r²SCAN+rVV10 gives Cs2Ag3TlP2 (R-3m) a formation energy per atom of -0.17 eV/atom. Experiment gives Co(VO)2(PO4)2·4H2O (I4/m) a volume of 10.03 Å³/atom (296 K, diffraction). r²SCAN+U predicts that Co(VO)2(PO4)2·4H2O (I4/m) has an atomic volume of 9.7 Å3/atom. r²SCAN predicts that lanthanum rhodium carbide (LaRhC2) (Amm2) has an atomic volume of 15.1 Å3/atom. r²SCAN+D4 predicts that rhombohedral antimony telluride (R-3m) has a magnetic moment per atom of 0.00 μB per atom.